First-principles data

| Formula | Symmetry | Case | Functional | Result | expt. |
|---|---|---|---|---|---|
| strontium yttrium niobate | P21/c | - | HSE06 | computed minimum direct band gap 4.92 eV; computed band gap with SOC 4.89 eV | band gap 3.9 eV (powder, diffuse reflectance) |
| V3Re4N6 | P-6m2 | - | PBEsol | density 12.92 g/cm³; decomposition energy (negative if stable) 23 meV per atom; electronic density of states at the Fermi level N(EF) 0.27 per eV per atom | - |
| V4Si9 | C222 | - | r²SCAN, with faces that a learned potential relaxed and DFT didn't | E_f (5 nm NP, from slabs relaxed by MLIP, not DFT) -0.142 eV per atom | - |
| scheelite-type strontium chromate | - | (1 1 2) face, ISPIN = 1 | r²SCAN | surface energy σ 0.51 J/m2 | - |